DFT results

Pt2Fe in P63/mmc
functional: DFT-HSE06
remark: doubtful: it includes the strain energy of another functional's geometry
formation energy: -0.44 eV per atom

ordered Sc0.6In0.2Ga0.2N (010) in Imm2, 4.5 Å film
functional: r²SCAN+rVV10
electron affinity: 2.61 eV

Zn5Cd2S7 in R3m, neutral H interstitial, 42-atom cell, from the pure elements
functional: DFT-HSE06
remark: doubtful: it includes the strain energy of another functional's geometry
formation energy: 2.56 eV

AgBaSi, film, in (11-20) orientation,, about 11 Å thick (on the ordered crystal's own axes), with Zn for the outermost Ag
functional: DFT-PBEsol
work function: 3.11 eV

SnBaSO2 in P4/mmm
functional: DFT-HSE06
computed band gap: 0.00 eV

Al2Ni9Mo in P4/mmm, Mn on the Ni site (site 4 of 4), 5.56% Mn
functional: DFT-PBEsol
lattice constant a: 3.559 Å
lattice constant c: 10.54 Å
mean distance from the doped site to its 12 nearest neighbours: 2.514 Å
change in volume per atom: 0.442 %

Pd2US4 in C2/c
functional: HSE12s
remark: doubtful
computed widest gap near the Fermi level: 1.618 eV

TiZr2Mg (110) in P4/mmm, 6.4 Å film
functional: SOGGA
computed band gap: 0.00 eV

In3AgAu2Ca3 (10-10) in P-62m, 6.8 Å film
functional: DFT-HSE06
work function: 3.01 eV

Bi2Sn2Ca in Cmcm, neutral Bi vacancy (next to 4 Bi, 4 Ca and 4 Sn), 30-atom cell
functional: HSE12s
density of states within about 0.4 eV of the Fermi level: 0.416 states/eV per atom

Ga6Y (101) in P4/nbm, 11.6 Å film
functional: DFT-PBEsol
surface energy: 1.04 J/m²

GdSeO3Cl (010) in Pnma, 10.5 Å film
functional: DFT-PBEsol
electron affinity: 4.22 eV

TeO2 in Fdd2
functional: MACE-MPA-0 (machine-learned potential)
remark: doubtful: it relaxed to a cell whose proportions differ from the given one's by over 8%
volume: 16.4 Å³ per atom
observed: TeO2 (P41212): volume 14.66 Å³/atom (diffraction)

ordered W0.5Mo0.5SeTe in Pmm2, neutral Te vacancy (next to 3 Mo), 24-atom cell
functional: r²SCAN+rVV10+SOC
computed gap between filled and empty levels: 0.079 eV

Sc2YN3 in Pmmn
functional: DFT-r2SCAN
volume: 12.5 Å³ per atom

MnMo5Nb6 (001) in Immm, 13.4 Å film
functional: DFT-r2SCAN
mean distance to the nearest neighbour: 2.703 Å
distance between the film's outermost nuclei: 11.18 Å
shortest distance between two atoms: 2.644 Å